Simulation summary

BiSbTe3, neutral Bi vacancy in a sheet, 20-atom cell, from the pure elements; PBE; formation energy: 1.97 eV
Ag2PbSnSe4 (I-4), In substituting for Sn, 1 in 4; PBEsol; lattice constant a: 6.099 Å; lattice constant c: 12.61 Å; mean distance from the doped site to its 4 nearest neighbours: 2.606 Å; change in volume per atom: -0.712 %
BiNaS2(11-20) surface (R-3m), 4.0 Å thick film; HSE06@PBE; computed smallest direct gap: 3.351 eV; vs expt.: BiNaS2 (alloy, Fm-3m): band gap 1.4 eV (nanostructure, optical absorption)
Ba2LaNbO6(010) surface (C2/m), 6.1 Å thick film; PBEsol; surface energy: 0.92 J/m2
BiSbSe3 (R3m), free-standing 2D crystal, number of layers: 2; r²SCAN+D4 (remark: doubtful); electron affinity: 4.91 eV
Ti3CN2 (C2/m), neutral N-on-C antisite, 30-atom cell, from the pure elements; PBEsol; formation energy: -1.85 eV
SiTi, thin film exposing the (010) face, t ≈ 12 Å, outermost Ti atoms replaced with V; PBEsol; density of states within about 0.2 eV of the Fermi level: 0.810 states/eV per atom
CoMnPd3Pt3 (P-4m2), copper on the palladium site (next to 4 Co, 4 Pd and 4 Pt), dopant: Cu, 16.7%; r²SCAN; density of states within about 0.4 eV of the Fermi level: 0.678 states/eV per atom; spin polarisation near the Fermi level: -16.38 %; net spin moment of the cell: 15.85 μB; largest spin moment on one atom: 4.036 μB
LaY(11-20) surface (R3m), 3.7 Å thick film; PBE; density of states within about 0.2 eV of the Fermi level: 2.745 states/eV per atom
ordered Mg0.25Cd0.25Zn0.5O(010) surface (Cm), 6.7 Å thick film; PBE+D3(BJ) (remark: doubtful: it includes the strain energy of another functional's geometry); surface energy: 1.17 J/m2
Mo3Se8Ta, free-standing 2D crystal; GFN1-xTB (tight binding); density of states within about 0.4 eV of the Fermi level: 0.632 states/eV per atom
CoP, (100) film, about 8 Å thick; WC; density of states within about 0.2 eV of the Fermi level: 0.647 states/eV per atom
LiBi (P4/mmm), (110) surface, 18.8 Å film; r²SCAN (remark: doubtful: it includes the strain energy of another functional's geometry); surface energy: 0.38 J/m2
AlInGa2S6 (R3); PET-OMat-S (machine-learned potential); volume: 19.5 Å³/atom
NaI (Fm-3m), Te substituting for I, 1 in 16; PW91; net spin moment of the cell: 1 μB; largest spin moment on one atom: 0.315 μB
CNTiZr (R3m); LDA; density of states within about 0.4 eV of the Fermi level: 0.302 states/eV per atom
ordered Ga0.5Al0.5P0.5Sb0.5(11-20) surface (P3m1), 8.3 Å thick film; r²SCAN; electron affinity: 3.84 eV
Al2Ge2La (P-3m1); LDA; computed band gap: 0.00 eV; vs expt.: band gap 0 eV (a metal, no gap)
MoSe2Te2Ti (P3m1), neutral tellurium-on-titanium antisite, supercell of 24 atoms; r²SCAN+D3(BJ); mean outward shift of the defect site's first shell of neighbours: 0.244 Å; largest shift of a host atom: 0.351 Å
BeCo2Fe (Fm-3m); r²SCAN (remark: doubtful); density of states within about 0.4 eV of the Fermi level: 0.560 states/eV per atom; spin polarisation near the Fermi level: -39.86 %
C3NNb2Ta2 (P3m1); TPSS (remark: doubtful: it includes the strain energy of another functional's geometry); energy of mixing from TaNbN2 and TaNbC2 in the P-6m2 structure: -14.97 meV/atom
ordered InP0.5As0.5(11-20) surface (R-3m), 3.9 Å thick film; PBE; work function: 4.61 eV
ordered Ta1.5Nb1.5CN2 (Pm); PBE; density of states within about 0.4 eV of the Fermi level: 0.246 states/eV per atom
ordered Mg0.5Zn0.5F2, thin film exposing the (100) face, ~13 Å slab cut parallel to {110} of the tetragonal parent structure, with Cl occupying the outermost F sites; HSE06@PBE; computed smallest direct gap: 2.821 eV